Formula & Space group & System & measured & Functional & Volume [Å³/atom] \\
\hline
Na$_3$CuAgAuC$_6$ & Cm & - & - & r²SCAN & 17.8 \\
titanium silicide Ti$_5$Si & Cmmm & - & - & r²SCAN & 16.1 \\
Ba2IrCu & R3m & +0.75% biaxial strain in the (0001) plane & - & HSE & 36.2 \\
VB (vanadium monoboride) & I4$_1$/amd & - & VB (Cmcm): volume 9.43 Å³/atom (diffraction) & r²SCAN & 9.0 \\
Ti-Ir-Rh-Pt compound TiIrRhPt & Pmmm & [100] axis strained uniaxially by -3% & - & r²SCAN & 14.2 \\
Al$_3$B$_2$As$_5$ & R3m & under biaxial strain of +2.4% in the (10$\bar{1}$0) plane & - & r2SCANh & 19.7 \\
Ga5N2As3 & R3m & at 3 GPa & - & HSE & 17.5 \\
cadmium gallium tin arsenide CdGa$_2$SnAs$_4$ & I$\bar{4}$2m & - & - & r²SCAN & 25.4 \\
body-centered cubic molybdenum & - & [001] axis strained uniaxially by -3% & unstrained Mo (Im-3m): volume 15.58 Å³/atom (diffraction) & AM05 & 15.0 \\
barium lanthanum palladium phosphide BaLaPd$_2$P$_2$ & P$\bar{3}$m1 & at p = 1.5 GPa & - & PET-MAD-S 1.6 (machine-learned potential) & 22.2 \\
AlBP$_2$ & R3m & - & - & r²SCAN & 16.0 \\
sodium calcium cobalt hydride NaCaCoH$_6$ & F$\bar{4}$3m & - & - & PET-OMat-S+D3(BJ) (machine-learned potential) & 9.0 \\
diamond (carbon) & - & [111] axis strained uniaxially by -1.2% & unstrained C (Fd-3m): volume 5.67 Å³/atom (303 K, diffraction) & GFN1-xTB (tight binding) & 5.5 \\
double perovskite TlAgCs2Cl6 & - & - & - & r2SCANh & 29.8 \\
cobalt indium oxide CoInO$_4$ & P2$_1$/c & - & - & HSE & 10.3 \\
As$_4$Se$_3$ (tetraarsenic triselenide) & R$\bar{3}$m & at p = 1.5 GPa & - & rVV10 & 23.2 \\
Mg-La-Ag compound Mg$_4$LaAg & P4/mmm & - & - & MACE-MPA-0 (machine-learned potential) & 24.2 \\
Ni$_2$SeO & Fmmm & - & - & AM05 & 13.4 \\
Ca-Ag-Ga compound Ca$_3$Ag$_2$Ga & P4/mmm & - & - & r2SCAN+SOC & 24.7 \\
Hf-Pd-Au compound HfPd$_2$Au & I4/mmm & - & - & PET-OMat-S (machine-learned potential) & 16.8 \\
Al$_2$PSb & R3m & - & - & GGA-PBEsol & 24.6 \\
calcium magnesium selenide CaMg$_5$Se$_6$ & C2/m & at p = 4 GPa & - & GGA-PBEsol & 19.9 \\
Cd3Zn2STe4 & Cm & -2.4% biaxial strain in the (010) plane & - & HSE & 29.7 \\
NiRhAl2 & I-4m2 & - & - & GGA-PBEsol & 12.8 \\
Ti2RuCu & Fm-3m & - & - & vdW-DF2 & 15.5 \\
ZnHfBi & P4/nmm & - & - & GGA-PBEsol & 21.7 \\
indium telluride In$_3$Te$_4$ & R$\bar{3}$m & [1$\bar{1}$00] axis strained uniaxially by -1.5% & - & rVV10 & 32.3 \\
magnesium zirconium silicide MgZr$_2$Si & P4/mmm & - & - & PET-MAD-S 1.6 (machine-learned potential) & 19.1 \\
sodium zirconium arsenide Na$_2$ZrAs$_2$ & P$\bar{3}$m1 & - & - & PBEsol+SOC & 22.7 \\
Pt-Pd compound PtPd$_2$ & Cmcm & - & - & GGA-PBEsol & 14.7 \\
Heusler Co$_2$MnGa & - & under biaxial strain of -1% in the (111) plane & - & r²SCAN & 11.3 \\
lanthanum cobalt hydride LaCoH$_6$ & R$\bar{3}$m & - & - & DFT-LDA & 7.8 \\